Simulation summary

We ran DFT (PBE) on InGaPAs (space group Cm, #8) and found that its volume is 25.0 Å³ per atom. When CoNiSi₄ (space group R3̄m, #166) is calculated with DFT (LDA), the volume is 12.5 Å³ per atom. Experimentally, MgTa2O6 (P42/mnm) has a volume of 11.38 Å³/atom (diffraction). When MgTa₂O₆ (space group P4₂/mnm, #136) is calculated with DFT (PBEsol), the volume is 11.4 Å³ per atom. When Pd (Fm-3m) is measured, the volume is 14.75 Å³/atom (diffraction). We ran DFT (PBE) on Pd and found that its volume is 15.3 Å³ per atom. As measured, InGaO3 (P63/mmc) has a volume of 11.42 Å³/atom (diffraction). We ran DFT (PBEsol) on InGaO₃ (space group R32, #155) and found that its volume is 11.2 Å³ per atom. We ran PET-MAD-S 1.6 (machine-learned potential) on Mg3Al2S6 (space group Pnnm) and found that its volume is 20.4 Å³ per atom. When SiC3 (space group P-4m2) is calculated with MEAM (force field), the volume is 7.0 Å³ per atom. When MgZn7O8 (space group Fm-3m) is calculated with DFT (PBEsol), the volume is 9.7 Å³ per atom. We ran DFT (PBEsol) on SrCaNb₂O₆ (space group P4mm, #99) and found that its volume is 13.1 Å³ per atom. We ran PET-OMat-S+D3(BJ) (machine-learned potential) on CdCaAsCl (space group P-6m2) and found that its volume is 28.2 Å³ per atom. We ran DFT (PBEsol) on Co₃Pd (space group Pmmm, #47) and found that its volume is 11.7 Å³ per atom. We ran PET-OMat-S (machine-learned potential) on In₄NPAs₂ (space group R3m, #160) and found that its volume is 25.2 Å³ per atom. When Co4HfZrSi4 (space group C2/m) is calculated with DFT (PBEsol), the volume is 13.1 Å³ per atom. When Al₂In₂PAs₃ (space group Amm2, #38) is calculated with PW91, the volume is 25.4 Å³ per atom. We ran PET-OMat-S (machine-learned potential) on Sc₂GaN₃ (space group P3̄m1, #164) and found that its volume is 11.0 Å³ per atom. When In₃GaPSb₃ (space group Pmm2, #25) is calculated with DFT (LDA), the volume is 29.5 Å³ per atom. Experiment gives Ti (P63/mmc) a volume of 17.64 Å³/atom (diffraction). We ran DFT (PBEsol) on α-Ti (space group P63/mmc) and found that its volume is 16.7 Å³ per atom. When SrScSn₂Si₂ (space group Amm2, #38) is calculated with PET-OMAD-S (machine-learned potential), the volume is 22.7 Å³ per atom. In the lab, Na2CO3 (C2/m) shows a volume of 11.39 Å³/atom (110 K, diffraction). We ran DFT (PBE) on hexagonal Na₂CO₃ and found that its volume is 12.7 Å³ per atom. We ran PET-MAD-S 1.6 (machine-learned potential) on HfSiTe4 (space group Cmc21) and found that its volume is 30.1 Å³ per atom. When Cs₃Mg₃BrCl₈ (space group Cm, #8) is calculated with PBEsol+D3(BJ), the volume is 26.0 Å³ per atom. When Al2Cu (I4/mcm) is measured, the volume is 14.96 Å³/atom (diffraction). When Al₂Cu (space group P3̄m1, #164) is calculated with EAM (force field) (remark: doubtful: it relaxed to a cell whose proportions differ from the given one's by over 8%), the volume is 13.8 Å³ per atom. When Al₂InGaN₃As (space group Amm2, #38) is calculated with PET-OMat-S (machine-learned potential), the volume is 14.8 Å³ per atom. When Al4GaAs5 (space group Cm) is calculated with GFN1-xTB (tight binding), the volume is 22.1 Å³ per atom.